NbOCl2Br (space group C2, #5) / r2SCAN+D3(BJ)-ATM / calculated widest band gap in the vicinity of the Fermi level: 2.640 eV / calculated HOMO-LUMO energy gap ΔEHL: 2.640 eV
Ba2BiTaO6 (space group R-3), Na substituting for Ba, 1 in 6 / vdW-DF2 (remark: doubtful: the moment doesn't fit the electron count, so bands are partly filled on this k-mesh) / calculated widest band gap in the vicinity of the Fermi level: 2.544 eV / calculated HOMO-LUMO energy gap ΔEHL: 0.000 eV [experiment: Ba2BiTaO6 (R-3): band gap = 3.2 eV (film, 40 nm, optical absorption)]
Hf2WIrO8 (space group Cmmm), neutral O interstitial, 24-atom cell / r²SCAN / calculated widest band gap in the vicinity of the Fermi level: 1.187 eV
KH8N3 (space group C2221, #20), neutral H vacancy (V_H) (site 1 of 4), simulation box of 48 atoms / DD-r2SCANH / calculated widest band gap in the vicinity of the Fermi level: 5.535 eV / calculated HOMO-LUMO energy gap ΔEHL: 5.535 eV / net μ_spin per cell: 1 μ_B / maximum site-projected spin moment: 0.301 μ_B
WMo3S2Se6 (space group Pm, #6) / GGA-PBEsol / calculated widest band gap in the vicinity of the Fermi level: 0.886 eV / calculated HOMO-LUMO energy gap ΔEHL: 0.886 eV
Y2MnSe4 (space group I41/amd), I substituting for Se, 1 in 16 / BEEF-vdW (remark: doubtful: the moment doesn't fit the electron count, so bands are partly filled on this k-mesh) / calculated widest band gap in the vicinity of the Fermi level: 0.845 eV / calculated HOMO-LUMO energy gap ΔEHL: 0.000 eV
chalcopyrite silver gallium disulfide / LDA / calculated widest band gap in the vicinity of the Fermi level: 0.788 eV / calculated HOMO-LUMO energy gap ΔEHL: 0.788 eV [experiment: band gap = 2.7 eV]
NaIBr2 (space group P63/mmc, #194), Te at the Br position (Te_Br), 1 in every 16 substituted / HSE / calculated widest band gap in the vicinity of the Fermi level: 1.284 eV / calculated HOMO-LUMO energy gap ΔEHL: 0.000 eV / net μ_spin per cell: 1 μ_B / maximum site-projected spin moment: 0.452 μ_B
Zn6SeTe5 (space group Pmm2), Cd substituting for Zn (site 1 of 4), 1 in 12 / GW (G₀W₀@r2SCAN) / calculated widest band gap in the vicinity of the Fermi level: 2.128 eV / calculated HOMO-LUMO energy gap ΔEHL: 2.128 eV
kyanite (Al2SiO5), Bi substituting for Al (site 4 of 4), 1 in 8 / PBE0 (remark: doubtful: the cell isn't fully relaxed) / calculated widest band gap in the vicinity of the Fermi level: 5.949 eV / calculated HOMO-LUMO energy gap ΔEHL: 5.949 eV [experiment: undoped Al2SiO5 (kyanite, P-1): band gap = 9.4 eV (300 K, normal-incidence specular reflectance)]
cubic perovskite strontium titanium trioxide, Mo at the Ti position (Mo_Ti), 1 in every 8 substituted / HSE (remark: doubtful: the moment doesn't fit the electron count, so bands are partly filled on this k-mesh) / calculated widest band gap in the vicinity of the Fermi level: 1.751 eV / calculated HOMO-LUMO energy gap ΔEHL: 0.000 eV / net μ_spin per cell: 0.500 μ_B / maximum site-projected spin moment: 0.558 μ_B [experiment: undoped SrTiO3 (Pm-3m): band gap = 3.2 eV (powder, photoelectrochemical photocurrent spectrum)]
Hf4SSe7 (space group Pm, #6) / HSE06+D3(BJ) / calculated widest band gap in the vicinity of the Fermi level: 1.143 eV / calculated HOMO-LUMO energy gap ΔEHL: 1.143 eV
gamma-dinickel orthosilicate / HSE / calculated widest band gap in the vicinity of the Fermi level: 4.622 eV / calculated HOMO-LUMO energy gap ΔEHL: 4.622 eV / maximum site-projected spin moment: 1.713 μ_B [experiment: Ni2SiO4 (Pnma): ordered moment = 2.08 μB (for Ni, the larger of two sites' moments, at 2 K, by neutron diffraction, on a powder)]
Ga2S2Te (space group I41md, #109), Mn at the Ga position (Mn_Ga), 1 in every 12 substituted / r²SCAN / calculated widest band gap in the vicinity of the Fermi level: 1.780 eV / calculated HOMO-LUMO energy gap ΔEHL: 0.052 eV
AgZrPO5 (space group C2/c, #15), Ge at the P position (Ge_P), 1 in every 4 substituted / SCAN+rVV10 / calculated widest band gap in the vicinity of the Fermi level: 2.677 eV / calculated HOMO-LUMO energy gap ΔEHL: 0.324 eV
delafossite AgInO2 (space group R-3m), Cr substituting for Ag, 25% Cr / HSE (remark: doubtful: the moment doesn't fit the electron count, so bands are partly filled on this k-mesh) / calculated widest band gap in the vicinity of the Fermi level: 0.615 eV / calculated HOMO-LUMO energy gap ΔEHL: 0.000 eV / net μ_spin per cell: 4.75 μ_B / maximum site-projected spin moment: 3.466 μ_B [experiment: undoped AgInO2 (α, delafossite, R-3m): band gap = 1.9 eV]
MgCd2SSe2 (space group Imm2, #44) / HSE / calculated widest band gap in the vicinity of the Fermi level: 2.188 eV / calculated HOMO-LUMO energy gap ΔEHL: 2.188 eV
Zn2SeTe (space group I-42d, #122), Br at the Te position (Br_Te), 1 in every 8 substituted / HSE / calculated widest band gap in the vicinity of the Fermi level: 2.008 eV / calculated HOMO-LUMO energy gap ΔEHL: 0.000 eV [experiment: undoped ZnSe0.5Te0.5 (alloy, F-43m): band gap = 2.3 eV]
TiSnPt2Se8, sheet / HSE / calculated widest band gap in the vicinity of the Fermi level: 1.252 eV / calculated HOMO-LUMO energy gap ΔEHL: 1.252 eV
Li3H3N2 (space group Pm, #6), neutral H vacancy (V_H) (site 1 of 2), simulation box of 32 atoms / LDA / calculated widest band gap in the vicinity of the Fermi level: 1.701 eV / calculated HOMO-LUMO energy gap ΔEHL: 0.000 eV
Li3LaAt6 (space group C2, #5), neutral At vacancy (V_At) (site 3 of 3), simulation box of 30 atoms / r2SCAN+D4 / calculated widest band gap in the vicinity of the Fermi level: 2.570 eV / calculated HOMO-LUMO energy gap ΔEHL: 0.450 eV
wurtzite-stannite MgCu2SiS4, Ga at the Cu position (Ga_Cu), Ga doping level: 25% / HSE / calculated widest band gap in the vicinity of the Fermi level: 2.437 eV / calculated HOMO-LUMO energy gap ΔEHL: 2.437 eV [experiment: undoped MgCu2SiS4 (Pmn21): band gap = 3.2 eV (powder, UV/Vis/NIR diffuse reflectance)]
Al5As3Sb2 (space group Cm, #8), Te at the As position (Te_As) (site 1 of 2), 1 in every 15 substituted / GGA-PBEsol / calculated widest band gap in the vicinity of the Fermi level: 0.676 eV / calculated HOMO-LUMO energy gap ΔEHL: 0.000 eV
Be3HgZn2Te6 (space group P3m1, #156), neutral Be vacancy (V_Be) (site 2 of 3), simulation box of 36 atoms / HLE16 (remark: doubtful: the moment doesn't fit the electron count, so bands are partly filled on this k-mesh) / calculated widest band gap in the vicinity of the Fermi level: 1.243 eV / calculated HOMO-LUMO energy gap ΔEHL: 0.000 eV